DFT results

Formula & Space group & System & Theory & Remark & Volume [Å³ per atom] & measured \\
\hline
Na$_{2}$ClBr & R$\bar{3}$m & - & PBE & - & 25.6 & - \\
wurtzite ZnSe & P6$_{3}$mc & +1% equibiaxial strain in (0001) & PBEsol+D3 & - & 22.7 & unstrained ZnSe (P63mc): volume = 22.39 Å³/atom (diffraction) \\
CrBiMoSb3 & Pm & - & PW91 & doubtful & 25.5 & - \\
In2Sb2SeTe5 & Cm & - & PBEsol & - & 29.8 & - \\